{"compound": "rutile VO2", "space_group": "P42/mnm", "expt.": "volume = 9.77 Å³/atom (diffraction)", "method": "CHGNet 0.3.0 (machine-learned potential)", "remark": "doubtful: it relaxed to a cell whose proportions differ from the given one's by over 8%", "atomic volume [Å^3/atom]": 10.3}
{"compound": "PtPdCo2", "space_group": "C2/m, #12", "method": "GGA-PBEsol", "atomic volume [Å^3/atom]": 12.9}
{"compound": "IrPt7Si8", "space_group": "Pm, #6", "system": "+1.5% isotropic strain within the (100) plane", "method": "GGA-PBE", "atomic volume [Å^3/atom]": 15.5}
{"compound": "MgCdZn2O4", "space_group": "Amm2, #38", "system": "uniaxial [010] strain of -1.6%", "method": "PET-OMat-S (machine-learned potential)", "atomic volume [Å^3/atom]": 13.9}